Compound & Space group & System & Theory & Remark & Average volume per atom [Å³ per atom] & experimental value \\
\hline
SnCdO2 & P4mm & - & DFT (LDA) & - & 16.2 & - \\
orthorhombic GeSiC & Imm2 & (001) biaxial strain, ε = +2% & GFN1-xTB (tight binding) & - & 15.7 & - \\
monoclinic NiPdPt2Fe2 & Cm & ε_[100] = +3.6%, uniaxial & DFT (LDA) & - & 13.0 & - \\
Ni4B3 & Pnma & -3% biaxial strain in the (001) plane & PET-MAD-S 1.6 (machine-learned potential) & - & 8.0 & unstrained Ni4B3 (Pnma): volume = 8.36 Å³/atom (diffraction) \\
body-centered cubic K & - & - & DFT (LDA) & - & 67.1 & volume = 71.77 Å³/atom (66 K, diffraction) \\
CaSO4 & F-43m & at 2 GPa & PBEsol+D3 & - & 24.3 & CaSO4 (Cmcm) at ambient pressure: volume = 12.73 Å³/atom (diffraction) \\
triclinic AlGaAs2 & P1 & Cm ordering & GFN1-xTB (tight binding) & - & 22.8 & - \\
orthorhombic Si2P2O & Cmc21 & (001) biaxial strain, ε = +1% & DFT-PBE & - & 19.4 & - \\
monoclinic NbLaPb2O6 & C2/m & - & DFT-PBE & - & 15.9 & - \\
orthorhombic Ni2Pr2O5 & Pbam & - & PBE+U & - & 12.7 & - \\
CdBe3Te4 & Cm & - & DFT-PBEsol & - & 24.9 & - \\
cubic ZrN & - & - & DFT-PBEsol & doubtful & 11.7 & volume = 11.99 Å³/atom (diffraction) \\